formula	symmetry	case	observed	theory	remark	result
V₆AgAu	Pm3̄	-	-	hybrid DFT (HSE06)	-	density of states N(E) averaged over approximately EF ± 0.2 eV 0.668 states/eV per atom
NbAg₂	P6/mmm	-	-	PET-MAD-S 1.6 (machine-learned potential)	-	V/N 17.4 Å^3/atom
Cd2Hg3Se2TeS2	Pm	at 1.5 GPa	-	hybrid DFT (HSE06)	-	theoretical energy gap 0.30 eV
CsRbCoAs2	Cmcm	-	-	DFT (PBE)	-	V/N 32.4 Å^3/atom
SrPtGe3	I4mm	-1.5% biaxial strain in the (001) plane	-	PET-OMat-S (machine-learned potential)	-	V/N 20.8 Å^3/atom
CO₂	Pa3̄	under 1 GPa pressure	CO2 (Pa-3) at ambient pressure: volume 14.82 Å³/atom (150 K, diffraction)	r²SCAN+D3(BJ)	-	V/N 12.9 Å^3/atom
SiF₄	C2/c	biaxially strained by +1% in the (001) plane	unstrained SiF4 (I-43m): volume 15.83 Å³/atom (diffraction)	r²SCAN+D3(BJ)	-	V/N 13.8 Å^3/atom
Cd₈Mg₂SeSTe₈	P1	under 3 GPa pressure	-	hybrid DFT (HSE06)	-	theoretical energy gap 1.89 eV
Cu₃AuAg₂Zn₈	Pm	under 10 GPa pressure	-	DFT (LDA)	doubtful: the cell's symmetry or starting geometry may have kept it from a lower structure	density of states N(E) averaged over approximately EF ± 0.4 eV 0.219 states/eV per atom
NaCoC₄O₄	I4̄m2	-	-	DFT (r2SCAN)	-	theoretical direct band gap 3.971 eV
U₂TlSe₆	Immm	biaxially strained by +2.4% in the (001) plane	-	DFT (LDA)	-	density of states N(E) averaged over approximately EF ± 0.2 eV 1.778 states/eV per atom; spin polarisation of the electronic states near the Fermi level 92.70 %; highest spin moment of any atom 1.692 μ_B
beta-FeSi₂	-	biaxially strained by +3% in the (100) plane	unstrained FeSi2 (Cmce): hole mass 0.9 m_e (multi-band fit to Udono's measured conductivity)	GLLB-SC	-	direction-averaged hole mass mh (harmonic mean) 0.259 m_e
Na2IrF6	P-31m	at 5 GPa	-	hybrid DFT (HSE06)	-	theoretical energy gap 2.03 eV
ZnAl₂SnN₄	Pm	-	-	HSE06@PBE	-	theoretical direct band gap 2.206 eV
BaSr3O8	Pmm2	-	-	DFT (LDA)	-	theoretical direct band gap 2.588 eV
Sr₂PtCu	P6₃/mmc	-	-	r²SCAN+SOC	-	density of states N(E) averaged over approximately EF ± 0.2 eV 0.669 states/eV per atom